Calculated properties

Crystal, Space group, Case, Functional, Remark, Result, expt.
Mg3Y3RhSi2, P-62m, -, GGA-PBEsol, -, density of states within about 0.2 eV of the Fermi level 0.514 states/eV per atom; shear modulus (Hill average) 51.24 GPa; Young's modulus (Hill average) 126.6 GPa; elastic constant C11 134.8 GPa; elastic constant C12 40.34 GPa; elastic constant C13 60.72 GPa, -
Cs2CaMgBi2 intermetallic, P-4m2, -, r2SCAN0, -, calculated smallest direct gap 2.108 eV, -
LaLu4AgS8 (lanthanum lutetium silver sulfide), R3m, -, r²SCAN, -, density 5.617 g/cm³; mean distance to the nearest neighbour 2.608 Å; lattice constant a 7.853 Å; lattice constant c 19.98 Å; mean distance from the Lu site to its first shell of neighbours 2.672 Å, -
ordered Ga1.5Al0.5NSb, Cmm2, -, r²SCAN, -, density 5.681 g/cm³; mean distance to the nearest neighbour 2.140 Å; lattice constant a 6.573 Å; lattice constant b 8.002 Å; lattice constant c 5.643 Å; mean distance from the Sb site to its 4 nearest neighbours 2.681 Å, -
Ta8CoSi3 (tantalum cobalt silicide), P422, -, HSE, -, longitudinal speed of sound in a polycrystal 5.484 km/s; transverse speed of sound in a polycrystal 3.136 km/s; elastic Debye temperature 412.8 K, -
Sr5Sb2OTe, P4/mmm, on the lattice of Ba5Sb2OTe, GGA-PBEsol, without LO-TO splitting, highest zone-center phonon 221 cm-1, -
B1 InAs, -, -4.5% uniaxial strain along [110], PET-MAD-S 1.6 (machine-learned potential), -, volume 22.6 Å³/atom, unstrained InAs (F-43m): volume 27.79 Å³/atom (diffraction)
HfPtSi (hafnium platinum silicide), F-43m, -, HSE, -, calculated band gap 1.83 eV, -